Calculated properties

According to PBEsol, W3Mo3Co7 in R3m, rhombohedral has a magnetization M of 0.14 μ_B/atom.
According to PBEsol, alpha′-CoFe (ε_biax = -1% in the (001) plane) has a magnetization M of 2.22 μ_B/atom. In experiments on unstrained CoFe (ordered CsCl type, Pm-3m), the saturation moment per atom is 2.5 μB (298 K, atomically ordered, approximate value).
At the HSE03 level, Ba2RuNbO6 in P4/mmm, tetragonal (+3% axial strain in the [110] direction) shows a magnetization M of 0.11 μ_B/atom.
According to PBEsol, GdRu2Ge2 in I4/mmm, tetragonal (ε_biax = +1% in the (001) plane) has a magnetization M of 1.42 μ_B/atom. As measured, unstrained GdRu2Ge2 (I4/mmm) has a saturation moment per atom of 1.4 μB (in a saturating field, 2 K, vibrating-sample magnetometry).
According to PBE, tetrataenite (NiFe) has a magnetization M of 1.58 μ_B/atom. In experiments on NiFe (alloy, Fm-3m), the saturation moment per atom is 1.64 μB (magnetic induction).
At the PBE+U level, Cu2V2O7 in C2/m, monoclinic shows a magnetization M of 0.00 μ_B/atom.
At the PBE+U level, Na3GdAu2In6 in P63/mmc, hexagonal shows a magnetization M of 0.64 μ_B/atom.
According to LDA, RbCuAlN2 in P-4m2, tetragonal (ε_biax = +0.5% in the (001) plane) has a magnetization M of 0.16 μ_B/atom.